When Ni2CuSn (Fm-3m) is measured, the volume is 13.05 Å³/atom (diffraction). When Ni$_2$CuSn (#225) is calculated with PBEsol, the average volume per atom is 12.8 Å3/atom.
We ran PBEsol on Ti$_2$WAl$_2$ (#12) (at a pressure of 5 GPa) and found that its average volume per atom is 15.2 Å3/atom.
When Cr$_4$TlGa (#129) is calculated with PBEsol (remark: doubtful), the average volume per atom is 13.4 Å3/atom.
We ran EAM (force field) on Ta4Mo3 (I4/mmm) (+1% uniaxial strain along [100]) and found that its average volume per atom is 17.0 Å3/atom.
We ran GFN1-xTB (tight binding) on TiSe3 (Cmcm) and found that its average volume per atom is 18.7 Å3/atom.
We ran MACE-MPA-0 (machine-learned potential) on Nb$_2$CoCu (#139) (-1.5% uniaxial deformation along [110]) and found that its average volume per atom is 14.7 Å3/atom.
We ran PBEsol on Ni$_8$Sn$_3$ (#12) and found that its average volume per atom is 12.7 Å3/atom.
We ran HSE06 on Be$_2$SnPbAs$_4$ (#82) and found that its average volume per atom is 22.5 Å3/atom.
When Ca2Ir3As4 (P4mm) (+0.75% uniaxial strain along [001]) is calculated with TM, the average volume per atom is 18.7 Å3/atom.
When ZnMnSi (#129) is calculated with rVV10 (remark: not the ground state), the average volume per atom is 14.0 Å3/atom.
As measured, TiO2 (P42/mnm) has a volume of 10.41 Å³/atom (diffraction). We ran rigid-ion Morse (force field) on TiO$_2$ (#227) and found that its average volume per atom is 23.3 Å3/atom.
We ran PBEsol on CaRuCuSi$_2$ (#119) (-0.5% isotropic strain within the (001) plane) and found that its average volume per atom is 15.9 Å3/atom.
When Mn$_4$CoPtNi$_4$ (#83) (+2% isotropic strain within the (001) plane) is calculated with CHGNet 0.3.0 (machine-learned potential) (remark: not the ground state), the average volume per atom is 12.4 Å3/atom.
We ran PET-OMat-S (machine-learned potential) on MoMnAs (#215) (+1.5% uniaxial deformation along [110]) and found that its average volume per atom is 15.8 Å3/atom.
When SbSe2 (R-3m) is calculated with HSE06+D3(BJ), the average volume per atom is 24.6 Å3/atom.
We ran LDA on Mg$_3$MnO$_4$ (#47) and found that its average volume per atom is 9.3 Å3/atom.
When MnTiVS$_4$ (#8) is calculated with PET-OMat-S (machine-learned potential), the average volume per atom is 15.8 Å3/atom.
When CaGdSeS (#99) is calculated with r2SCAN (remark: not the ground state), the average volume per atom is 23.7 Å3/atom.
We ran PBEsol on Ti$_3$Ni$_4$Ge$_4$ (#71) (+1% isotropic strain within the (001) plane) and found that its average volume per atom is 13.7 Å3/atom.
We ran PBEsol on Sn2GeSe3 (C2/m) (Immm order) and found that its average volume per atom is 24.6 Å3/atom.
Measurements on AmCl3 (P63/m) find a volume of 24.86 Å³/atom (diffraction). We ran MS0 on AmCl$_3$ (#176) and found that its average volume per atom is 25.1 Å3/atom.
We ran PBEsol on La$_2$ScFeO$_6$ (#187) and found that its average volume per atom is 17.8 Å3/atom.
When LiBi$_2$NbSe$_6$ (#12) is calculated with SevenNet-l3i5 (machine-learned potential), the average volume per atom is 29.8 Å3/atom.
When Hg4STe3 (P-43m) (-0.75% biaxial strain in the (001) plane) is calculated with Stillinger-Weber (force field), the average volume per atom is 31.2 Å3/atom.
In experiments on AgSbS16F6 (C2/c), the volume is 21.92 Å³/atom (diffraction). We ran HSE06+D3(BJ) on AgSbS$_{16}$F$_6$ (#15) and found that its average volume per atom is 21.2 Å3/atom.
We ran HISS on Li$_{14}$Mn$_2$O$_9$ (#147) (+1% isotropic strain within the (0001) plane) and found that its average volume per atom is 9.4 Å3/atom.
When NbTa$_3$C$_2$ (#12) (+3% isotropic strain within the (001) plane) is calculated with PBEsol, the average volume per atom is 14.2 Å3/atom.
When MnPd$_5$As (#123) (magnetic configuration: parallel) is calculated with PBEsol, the average volume per atom is 15.1 Å3/atom.
When Al$_2$Te$_3$ (#109) is calculated with r2SCAN, the average volume per atom is 35.9 Å3/atom.
When ScBi$_2$SeS$_3$Cl (#8) is calculated with r2SCAN, the average volume per atom is 25.0 Å3/atom.
When TiTa$_7$ (#123) is calculated with PBEsol, the average volume per atom is 17.5 Å3/atom.
When Zn4Pd2GaAl (P-6m2) is calculated with PET-OMat-S (machine-learned potential), the average volume per atom is 15.9 Å3/atom.